Compound	Symmetry	System	Functional	Remark	Calculated band-gap energy [eV]	lab value
Y2O3	#60	(010) facet, 5.8-Å-thick slab	DFT (LDA)	-	2.7	bulk Y2O3 (cubic, Ia-3): band gap 5.6 eV
strontiofluorite (SrF2)	-	(111) facet, 13.3-Å-thick slab	WC	-	6.6	-
SnMgO2	#11	(010) facet, 7.0-Å-thick slab	DFT (r2SCAN)	-	2.0	-
ordered GaP0.5Sb0.5	#115	-	vdW-DF2	doubtful: the gap is so narrow that the bands may be crossed or inverted	0.1	-
Sn3S4Se2	#12	2D form, layer count 2	HSE06@PBE	-	1.5	-
CuPt-ordered In0.5Al0.5P	#160	(11-20) facet, 4.0-Å-thick slab	GLLB-SC	-	3.5	In0.5Al0.5P (zincblende random alloy, F-43m): smallest direct gap 2.6 eV (film, low-temperature optical absorption)
SiSn	F-43m	-	DFT (r2SCAN)	-	0.8	-
wurtzite HgSe	P63mc	(11-20) surface, 4.3 Å film	hybrid DFT (HSE06)	-	2.2	bulk HgSe (F-43m): band gap 0.0 eV (zero-gap material)
Li	Fm-3m	(001) surface, 19.4 Å film	DFT (PBEsol)	-	0.0	bulk Li (phase not stated): band gap 0 eV (a metal, no gap)
Hf3Nb5C8	#38	-	DFT (PBEsol)	-	0.0	-
wurtzite GaAs	P63mc	(10-10) surface, 6.9 Å film	HSE06@PBE	-	1.8	bulk GaAs (cubic, F-43m): band gap 1.4 eV (298 K)
InAs	#205	-	r2SCAN+D4	-	0.0	InAs (phase not stated): band gap 0.36 eV (typical value)
NaLiMgMn3O8	#160	-	HSE03	-	3.1	-
ordered RuGe0.5Si0.5	-	slab model of the (100) surface, approximately 10 Å thick, with Pb on the outermost Ge sites	HSEsol	-	0.0	-
MgCdS2	P3m1	-	LAK	-	2.7	-
NiAg2	Fmmm	-	DFT (PBE)	-	0.0	-